First-principles data

Crystal & Symmetry & Theory & r2SCAN Reuss-averaged bulk modulus at 300 K [GPa] & measured \\
\hline
YZrFe4 & F-43m & r2SCAN, Reuss's bound at 300 K & 114.6 & - \\
HfNF & #14 & r2SCAN, Reuss's bound at 300 K & 140.8 & - \\
Fe$_{3}$Ni$_{2}$ & #123 & r2SCAN, Reuss's bound at 300 K & 175.4 & Fe0.60Ni0.40 (alloy, Fm-3m): bulk modulus = 129 GPa (paramagnetic-state modulus) \\
HfTa3C4 & Pm-3m & r2SCAN, Reuss's bound at 300 K & 305.9 & - \\
MnPd$_{4}$ & #87 & r2SCAN, Reuss's bound at 300 K & 155.4 & - \\
Zn$_{3}$Ta$_{2}$O$_{8}$ & #15 & r2SCAN, Reuss's bound at 300 K & 143.3 & - \\
Y$_{3}$Ga$_{5}$O$_{12}$ garnet & - & r2SCAN, Reuss's bound at 300 K & 168.5 & bulk modulus = 175 GPa (garnet, single crystal, from measured elastic constants, Brillouin scattering) \\
LaIr$_{6}$B$_{4}$ & #191 & r2SCAN, Reuss's bound at 300 K & 234.5 & - \\
TaN & P-62m & r2SCAN, Reuss's bound at 300 K & 317.4 & bulk modulus = 288 GPa (powder, synchrotron X-ray diffraction in a diamond anvil cell) \\
CaNi$_{2}$Al & #51 & r2SCAN, Reuss's bound at 300 K & 63.1 & - \\
SmAlO$_{3}$ & #62 & r2SCAN, Reuss's bound at 300 K & 190.3 & bulk modulus = 198 GPa (orthorhombic perovskite, Brillouin scattering) \\
Mn$_{8}$Sn$_{5}$ & #62 & r2SCAN, Reuss's bound at 300 K & 60.3 & - \\
Ca$_{2}$Zr$_{3}$O$_{8}$ & #12 & r2SCAN, Reuss's bound at 300 K & 112.8 & - \\
ZrCoGa & #189 & r2SCAN, Reuss's bound at 300 K & 137.8 & - \\
Hg$_{3}$BeSe$_{4}$ & #121 & r2SCAN, Reuss's bound at 300 K & 54.5 & - \\
CaCu2Si & P21/c & r2SCAN, Reuss's bound at 300 K & 80.7 & - \\
CoNi3Si8 & Pm-3m & r2SCAN, Reuss's bound at 300 K & 166.9 & - \\
Mg$_{5}$Pd$_{10}$Si$_{16}$ & #216 & r2SCAN, Reuss's bound at 300 K & 118.5 & - \\
epsilon-FeSi & #198 & r2SCAN, Reuss's bound at 300 K & 183.5 & bulk modulus = 172 GPa (B20, powder, X-ray diffraction in multianvil apparatus) \\
B1 MgS & - & r2SCAN+rVV10, Reuss's bound at 300 K & 77.1 & bulk modulus = 78.9 GPa \\
Ti$_{2}$SnC MAX phase & - & r2SCAN, Reuss's bound at 300 K & 138.6 & bulk modulus = 152 GPa (211 MAX phase, hexagonal, powder, 300 K, high-pressure synchrotron XRD in DAC) \\
Sc$_{2}$Ni$_{3}$ & #64 & r2SCAN, Reuss's bound at 300 K & 123.3 & - \\
hexagonal NiSb & - & r2SCAN, Reuss's bound at 300 K & 116.7 & - \\
Sm & Fm-3m & r2SCAN, Reuss's bound at 300 K & 34.7 & Sm (trigonal, R-3m): bulk modulus = 37.8 GPa \\